Crystal	Space group	Case	Method	Remark	Result	lab value
HoCoO3	Pnma	-	BLYP	-	volume 10.8 Å³/atom	volume = 10.27 Å³/atom (diffraction)
γ-Ge3N4	Fd-3m	-	BEEF-vdW	-	elastic constant C33 339 GPa; elastic constant C44 212 GPa; elastic constant C66 212 GPa	-
HoPt2	Fd-3m	-	PBE+D3	-	lattice constant a 7.590 Å	a = 7.586 Å (diffraction)
hexagonal Fe$_2$(SeO$_3$)$_3$	P6$_3$/m	-	revTPSS	in its own antiferromagnetic order	magnetic moment 0.00 μB/atom	-
perovskite BaZrS3	Pnma	-	r²SCAN	-	cohesive energy 5.44 eV per atom	-
stibnite (Sb$_2$S$_3$)	-	r2SCAN+rVV10 optimized structure	B3LYP	-	theoretical band gap 2.29 eV	band gap = 1.68 eV
CrB-type ZrNi	-	-	PBE0	-	formation energy -0.45 eV/atom	formation enthalpy = -101 kJ/mol, or -0.5234 eV/atom (298 K, direct synthesis calorimetry)
B19 TiPd	-	-	rVV10	-	formation energy -0.51 eV/atom	-
URu2Si2	I4/mmm	-	MS2	in its own antiferromagnetic order	magnetic moment 0.00 μB/atom	-
trigonal SrMn$_2$As$_2$	P$\bar{3}$m1	-	r²SCANh	-	lattice constant a 4.324 Å; lattice constant c 7.296 Å	a = 4.29, c = 7.24 Å (trigonal, corrugated honeycomb Mn layers, single crystal, 5 K, single-crystal neutron diffraction)
orthorhombic YFeO$_3$	Pnma	-	B3LYP	in its own antiferromagnetic order	magnetic moment 0.00 μB/atom	-
GdPd	Cmcm	-	HSE	-	volume 23.1 Å³/atom	volume = 22.41 Å³/atom (diffraction)
MnP-type NiSi	-	-	AM05	-	lattice constant a 5.107 Å; lattice constant b 3.342 Å; lattice constant c 5.506 Å	a = 5.15, b = 3.35, c = 5.6 Å (powder, X-ray diffraction, on the paper's own axes)
orthorhombic Fe$_3$Al$_2$Si$_4$	Cmcm	-	HSE06+D3	-	formation energy -0.16 eV/atom	-
Cu2CoSnS4	I-42m	-	r²SCAN+rVV10, corrected for spin-orbit coupling	-	formation energy -0.46 eV/atom	-
monoclinic BaSnS$_2$	P2$_1$/c	-	LDA	-	lattice constant a 5.988 Å; lattice constant b 11.826 Å; lattice constant c 6.129 Å; cell angle β 97.66 degrees	a = 6.092, b = 12.162, c = 6.246 Å (monoclinic, P21/c setting, powder XRD, on the paper's own axes)